Simulation summary

r²SCAN+rVV10 run on Ga4CdAs4S (No. 8), temperature: 300 finished: lattice thermal conductivity along c at 300 K by the Boltzmann equation in r2SCAN = 10.99 W/(m K)
HSE run on ordered Mg0.2Zn0.8Te (No. 82), temperature: 300 finished: lattice thermal conductivity in its best direction at 300 K by the Boltzmann equation in HSE06 = 14.08 W/(m K), mean lattice thermal conductivity with one isotope of each element at 300 K by the Boltzmann equation in HSE06 = 14.39 W/(m K), share of the heat-carrying phonons' scattering that is by four-phonon collisions at 300 K by the Boltzmann equation in HSE06 = 20.0 %, free path beyond which half of the heat is carried at 300 K by the Boltzmann equation in HSE06 = 534.4 nm, lattice thermal conductivity along a at 300 K by the Boltzmann equation in HSE06 = 13.97 W/(m K), lattice thermal conductivity along b at 300 K by the Boltzmann equation in HSE06 = 13.97 W/(m K)
r²SCAN run on In2ZnAg6 (No. 63), (110) surface plane finished: surface energy = 0.74 J/m²
r²SCAN run on Ca2AlTaO6 (P21/c) finished: density = 5.77 g/cm³, energy above competing phases = -30 meV/atom, cohesive energy = 6.63 eV/atom
r²SCAN run on Ti2MnFe3 (P63/mmc) finished: volume = 13.5 Å³ per atom
r²SCAN run on Ti3AlC2 (titanium aluminium carbide 312) (No. 194) finished: formation energy = -0.88 eV per atom
Boltzmann equation in r²SCAN+rVV10 run on SnIn2S (No. 122) (remark: without scattering by electrons) finished: ratio of the best direction's lattice thermal conductivity to the worst's at 300 K by the Boltzmann equation in r2SCAN = 1.07, lattice thermal conductivity in its worst direction at 300 K by the Boltzmann equation in r2SCAN = 4.13 W/(m K), mean lattice thermal conductivity at 300 K by the Boltzmann equation in r2SCAN = 4.32 W/(m K)
r²SCAN+rVV10 run on Te2SO7 (No. 31) finished: volume = 14.2 Å³ per atom [lab value: volume 14.33 Å³/atom (diffraction)]
r²SCAN's bands with HSE06's correction to the gap (with spin-orbit coupling) run on FeSi2 (Cmce), temperature: 600, doping: 19 finished: calculated band gap with spin-orbit coupling, negative for an overlap = 1.60 eV
r²SCAN+rVV10 run on Dy2Ni2In (P4/mbm) finished: shear modulus = 42 GPa, Young's modulus = 109 GPa
AMSET without the carriers' screening of phonons (r²SCAN's bands fitted to HSE06's, with spin-orbit coupling) run on LaGaSe2 (Pm) finished: share of polar phonons in the pure crystal's scattering of electrons at 300 K = 97 %, ratio of the best axis's peak power factor with electrons at 300 K by AMSET to the worst axis's at that doping = 5.6, peak power factor with electrons at 300 K by AMSET along the best axis = 11.7 μW/(cm K²), conductivity with 10¹⁹ electrons per cm³ at 300 K by AMSET = 82 S/cm, mobility with 10¹⁹ electrons per cm³ at 300 K by AMSET = 51 cm²/(V s)
self-consistent phonons (a learned potential corrected by r²SCAN+rVV10, on DFT's structure as the potential relaxed it when warm) run on SiSeS (P21/c), temperature: 20 finished: lowest static frequency in the superlattice at 20 K by SCPH in a potential corrected to r2SCAN = 19 cm⁻¹, static frequency of the softest mode that doubles the cell at 20 K by SCPH in a potential corrected to r2SCAN = 19 cm⁻¹, static frequency of the lowest optical mode at Γ at 20 K by SCPH in a potential corrected to r2SCAN = 59 cm⁻¹, anharmonicity σ, with zero-point motion, at 20 K by SCPH in a potential corrected to r2SCAN = 0.144, volume at 20 K by SCPH in a potential corrected to r2SCAN = 25.09 Å³ per atom, vibrational free energy at 20 K by SCPH in a potential corrected to r2SCAN = 48.5 meV per atom